{"compound": "SiSn", "space_group": "P63/mmc", "method": "DFT-LDA", "speed of sound (shear waves, polycrystal) [km/s]": 2.106, "Debye temperature (elastic) [K]": 253.1}
{"compound": "NiPO₃", "space_group": "C2/m", "method": "rev-vdW-DF2", "remark": "doubtful", "average electron effective mass [m0]": 4.97}
{"compound": "Mn₂CoGaN", "space_group": "P4/mmm", "method": "DFT (PBE)", "E_f [eV per atom]": -0.25}
{"compound": "ordered In₀.₂₅Ga₀.₇₅Se₀.₇₅S₀.₂₅", "space_group": "P3m1", "system": "biaxial ε∥ = -2.4%, (0001) plane", "method": "PBE+D3(BJ)", "calculated smallest direct gap [eV]": 1.229}
{"compound": "Ga₅AlN₆", "space_group": "Cm", "system": "biaxial ε∥ = -2.4%, (001) plane", "method": "DFT (PBE)", "harmonic mean of the directional hole effective masses [m0]": 0.497, "ΔE vs. the undeformed cell [meV/atom]": 17.93, "mean in-plane stress (negative in compression) [GPa]": -10.76}
{"compound": "ordered WGe₀.₅Si₁.₅", "space_group": "Pm", "system": "+3% [001] uniaxial strain, lateral dimensions fixed", "method": "DFT-LDA", "density of states N(E) averaged over approximately EF ± 0.4 eV [states/eV per atom]": 0.176}
{"compound": "ZrS₂", "space_group": "P-3m1", "method": "PBE+D3(BJ)", "volume [Å³/atom]": 21.8}
{"compound": "ordered Cd₀.₇₅Zn₀.₂₅S₀.₇₅Se₀.₂₅", "space_group": "Pm", "method": "DFT (r2SCAN)", "harmonic mean of the directional hole effective masses [m0]": 0.407}
{"compound": "IrCo₃", "space_group": "R-3m", "method": "DFT (PBE)", "magnetic moment [Bohr magnetons per atom]": 1.34}
{"compound": "TiV₂NbSi₈", "space_group": "Pmm2", "method": "revTPSS", "density of states N(E) averaged over approximately EF ± 0.4 eV [states/eV per atom]": 0.507}
{"compound": "L12 Ni₃Al", "system": "at p = 8 GPa", "method": "DFT (PBEsol)", "density of states N(E) averaged over approximately EF ± 0.2 eV [states/eV per atom]": 0.893, "average band velocity magnitude at EF [10⁵ m/s]": 2.411, "spin polarization near the Fermi level [%]": -34.91, "maximum atom-resolved spin moment [μ_B]": 0.227, "free-carrier plasma energy averaged over all directions [eV]": 4.500, "orientation-averaged ρλ product [10⁻¹⁶ Ω m²]": 9.203, "lab value": "Ni3Al (cubic Cu3Au type (L1_2), Pm-3m) at ambient pressure: ordered moment 0.075 μB (for Ni, magnetisation)"}
{"compound": "ordered CuSe₀.₅Te₀.₅", "space_group": "P-6m2", "method": "AM05", "calculated band gap [eV]": 0.00}